formula & symmetry & system & method & remark & result & measured \\
\hline
MgZnTe2 & Pmn21 & - & PET-OMat-S (machine-learned potential) & - & mean lattice thermal conductivity at 300 K 8.337 W/(m K); mean lattice thermal conductivity at 300 K with a single isotope of each element 8.572 W/(m K) & - \\
SnGeSi4 & I-4m2 & +3.6% shear strain between [110] and [001] & DFT-r2SCAN & doubtful: two programs disagree under PBEsol & mean lattice thermal conductivity at 300 K 40.19 W/(m K); lattice thermal conductivity along the c axis at 300 K 27.10 W/(m K); mean lattice thermal conductivity at 300 K with a single isotope of each element 45.88 W/(m K) & - \\
wurtzite BeO & - & P = 2 GPa & PET-OMat-S+D3(BJ) (machine-learned potential) & - & mean lattice thermal conductivity at 300 K 372.8 W/(m K); lattice thermal conductivity across the c axis at 300 K 374.7 W/(m K); lattice thermal conductivity along the c axis at 300 K 369.0 W/(m K); mean lattice thermal conductivity at 300 K with a single isotope of each element 380.0 W/(m K) & BeO (P63mc) at ambient pressure: thermal conductivity 272 W/(m K) (300 K, 99.5% BeO), thermal conductivity 272 W/(m K) (ceramic, 300 K, 2% porosity); BeO (bromellite, P63mc) at ambient pressure: thermal conductivity 370 W/(m K) (in the basal plane) \\
Li$_2$GeF$_6$ & No. 162 & - & DFT-PBEsol & doubtful: two programs disagree under PBEsol & mean lattice thermal conductivity at 300 K 3.033 W/(m K); lattice thermal conductivity across the c axis at 300 K 2.688 W/(m K); mean lattice thermal conductivity at 300 K with a single isotope of each element 3.046 W/(m K) & - \\
Mg$_2$HgZnS$_4$ & No. 160 & - & DFT-r2SCAN & doubtful & mean lattice thermal conductivity at 300 K 3.797 W/(m K); mean lattice thermal conductivity at 300 K with a single isotope of each element 3.908 W/(m K) & - \\
InAl2P2Sb & Cm & -1.2% uniaxial strain along [100] & PET-OMat-S (machine-learned potential) & - & mean lattice thermal conductivity at 300 K 17.84 W/(m K); mean lattice thermal conductivity at 300 K with a single isotope of each element 17.95 W/(m K) & - \\
Mg2SSe & R-3m & - & DFT-r2SCAN & doubtful & mean lattice thermal conductivity at 300 K 5.488 W/(m K); lattice thermal conductivity across the c axis at 300 K 5.473 W/(m K); lattice thermal conductivity along the c axis at 300 K 5.519 W/(m K); mean lattice thermal conductivity at 300 K with a single isotope of each element 5.654 W/(m K) & - \\
InGa3P4 & P3m1 & - & PET-MAD-S 1.6 (machine-learned potential) & - & mean lattice thermal conductivity at 300 K 44.26 W/(m K); lattice thermal conductivity across the c axis at 300 K 49.02 W/(m K); lattice thermal conductivity along the c axis at 300 K 34.76 W/(m K); mean lattice thermal conductivity at 300 K with a single isotope of each element 46.05 W/(m K) & - \\
tetragonal LaVO4 & I41/amd & - & PET-MAD-S 1.6+D3(BJ) (machine-learned potential) & - & mean lattice thermal conductivity at 300 K 6.538 W/(m K); lattice thermal conductivity across the c axis at 300 K 5.433 W/(m K); lattice thermal conductivity along the c axis at 300 K 8.748 W/(m K); mean lattice thermal conductivity at 300 K with a single isotope of each element 6.543 W/(m K) & - \\
Y$_3$Sc$_2$InN$_6$ & No. 156 & - & DFT-r2SCAN & doubtful & mean lattice thermal conductivity at 300 K 8.562 W/(m K); lattice thermal conductivity across the c axis at 300 K 9.550 W/(m K); lattice thermal conductivity along the c axis at 300 K 6.587 W/(m K); mean lattice thermal conductivity at 300 K with a single isotope of each element 8.565 W/(m K) & - \\
wurtzite BAs & P63mc & at 12 GPa & PET-OMAD-S+D3(BJ) (machine-learned potential) & - & mean lattice thermal conductivity at 300 K 568.3 W/(m K); lattice thermal conductivity across the c axis at 300 K 582.9 W/(m K); lattice thermal conductivity along the c axis at 300 K 539.2 W/(m K); mean lattice thermal conductivity at 300 K with a single isotope of each element 600.6 W/(m K) & BAs (F-43m) at ambient pressure: thermal conductivity 1000 W/(m K); BAs (zincblende, F-43m): thermal conductivity 1000 W/(m K) (single crystal, grown by chemical vapor transport); BAs (zincblende, F-43m) at ambient pressure: thermal conductivity 1160 W/(m K) (single crystal, 298 K, natural boron, highest of many spots, time-domain thermoreflectance) \\
AlN & F-43m & at 6 GPa & DFT-PBEsol & - & mean lattice thermal conductivity at 300 K 335.5 W/(m K); mean lattice thermal conductivity at 300 K with a single isotope of each element 336.2 W/(m K) & AlN (phase not stated) at ambient pressure: thermal conductivity 266 W/(m K) (ceramic, 293 K, sintered with Y2O3 96 h at 1900 C, no grain boundary phase left, 0.04 wt% O, laser flash) \\
stannite Cu$_2$CdSiTe$_4$ & No. 121 & - & PET-OMat-S (machine-learned potential) & - & mean lattice thermal conductivity at 300 K 3.314 W/(m K); lattice thermal conductivity across the c axis at 300 K 3.544 W/(m K); lattice thermal conductivity along the c axis at 300 K 2.856 W/(m K); mean lattice thermal conductivity at 300 K with a single isotope of each element 3.366 W/(m K) & - \\
CdZnO2 & R3m & - & PET-OMat-S (machine-learned potential) & - & mean lattice thermal conductivity at 300 K 7.782 W/(m K); lattice thermal conductivity across the c axis at 300 K 9.400 W/(m K); lattice thermal conductivity along the c axis at 300 K 4.545 W/(m K); mean lattice thermal conductivity at 300 K with a single isotope of each element 8.024 W/(m K) & - \\
GaAl$_2$N$_3$ & No. 156 & (0001) biaxial strain, ε = +2% & PET-OMat-S (machine-learned potential) & - & mean lattice thermal conductivity at 300 K 93.19 W/(m K); lattice thermal conductivity across the c axis at 300 K 110.0 W/(m K); lattice thermal conductivity along the c axis at 300 K 59.47 W/(m K); mean lattice thermal conductivity at 300 K with a single isotope of each element 97.58 W/(m K) & - \\
marcasite-type RuAs$_2$ & - & +1% strain applied along the [001] axis & PET-OMat-S+D3(BJ) (machine-learned potential) & - & mean lattice thermal conductivity at 300 K 35.02 W/(m K); mean lattice thermal conductivity at 300 K with a single isotope of each element 37.26 W/(m K) & unstrained RuAs2 (Pnnm): thermal conductivity 16 W/(m K) (polycrystal, 295 K, laser flash) \\
Ge$_3$Sn$_4$ & No. 160 & - & PET-OMat-S (machine-learned potential) & metallic, and in good metals electrons carry most of the heat; the lattice part leaves out scattering by electrons, so may be too high & mean lattice thermal conductivity at 300 K 7.959 W/(m K); lattice thermal conductivity across the c axis at 300 K 9.140 W/(m K); lattice thermal conductivity along the c axis at 300 K 5.595 W/(m K); mean lattice thermal conductivity at 300 K with a single isotope of each element 8.360 W/(m K) & - \\
In4BiSb3 & P-43m & - & PET-OMat-S (machine-learned potential) & - & mean lattice thermal conductivity at 300 K 4.385 W/(m K); mean lattice thermal conductivity at 300 K with a single isotope of each element 4.390 W/(m K) & - \\
ordered Ba$_{0.25}$Sr$_{0.75}$O & No. 194 & - & PET-OMAD-S (machine-learned potential) & - & mean lattice thermal conductivity at 300 K 3.078 W/(m K); lattice thermal conductivity across the c axis at 300 K 2.630 W/(m K); lattice thermal conductivity along the c axis at 300 K 3.975 W/(m K); mean lattice thermal conductivity at 300 K with a single isotope of each element 3.083 W/(m K) & - \\
zinc-blende ZnSe & F-43m & - & PET-MAD-S 1.6+D3(BJ) (machine-learned potential) & - & mean lattice thermal conductivity at 300 K 22.45 W/(m K); mean lattice thermal conductivity at 300 K with a single isotope of each element 23.86 W/(m K) & thermal conductivity 18 W/(m K) (polycrystal, CVD) \\
Mg$_6$ZnO$_7$ & No. 139 & (110) biaxial strain, ε = +1.6% & PET-OMAD-S (machine-learned potential) & - & mean lattice thermal conductivity at 300 K 14.96 W/(m K); lattice thermal conductivity across the c axis at 300 K 18.08 W/(m K); mean lattice thermal conductivity at 300 K with a single isotope of each element 15.61 W/(m K) & - \\
ordered AlP$_{0.5}$Sb$_{0.5}$ & No. 160 & P = 4 GPa & PET-MAD-S 1.6+D3(BJ) (machine-learned potential) & - & mean lattice thermal conductivity at 300 K 32.09 W/(m K); lattice thermal conductivity across the c axis at 300 K 34.14 W/(m K); lattice thermal conductivity along the c axis at 300 K 27.99 W/(m K); mean lattice thermal conductivity at 300 K with a single isotope of each element 32.54 W/(m K) & - \\
B1 MgTe & - & P = 0.5 GPa & PET-OMat-S (machine-learned potential) & - & mean lattice thermal conductivity at 300 K 4.906 W/(m K); mean lattice thermal conductivity at 300 K with a single isotope of each element 4.997 W/(m K) & - \\
ordered Sr$_{0.75}$Ca$_{0.25}$Cl$_2$ & No. 221 & - & DFT-r2SCAN & - & mean lattice thermal conductivity at 300 K 1.448 W/(m K); mean lattice thermal conductivity at 300 K with a single isotope of each element 1.452 W/(m K) & - \\